First-principles data

formula, space group, system, functional, result, measured
K2S3, Cmc21, -, r2SCAN+rVV10, magnetic moment 0.0 μB/atom, -
Ti7N3, R3m, -, r2SCAN, volume 13 Å³/atom, -
LiZn2AlS4, I-4, -, r2SCAN, electronic permittivity by r2SCAN 4.71, -
Co2TiO4, R3m, -, r2SCAN+U+rVV10, largest atomic moment 2.55 μB; magnetisation 0.47 T; lead of parallel spins over the best other order -20 meV per magnetic atom, "Co2TiO4 (alloy, Fd-3m): ordered moment 2.11 μB (for Co, 1.6 K, neutron powder diffraction)"
Sc2Al, P-62m, -, r2SCAN, volume 22 Å³/atom, -
orthorhombic YNiO3 perovskite, -, -, PBE, density 6.03 g/cm³; energy above competing phases 4 meV/atom; cohesive energy 5.85 eV/atom, -
B2 LaMg, Pm-3m, -, r2SCAN, formation energy -0.1 eV/atom, formation enthalpy -17.991 kJ/mol (298 K)
Eu(OH)3, P63/m, "U: 5, valence: 3", "r2SCAN+U, with Eu³⁺ and U = 5 eV", position of the highest filled 4f level by r2SCAN+U -3.6 eV; position of the lowest empty 4f level by r2SCAN+U 2.2 eV, -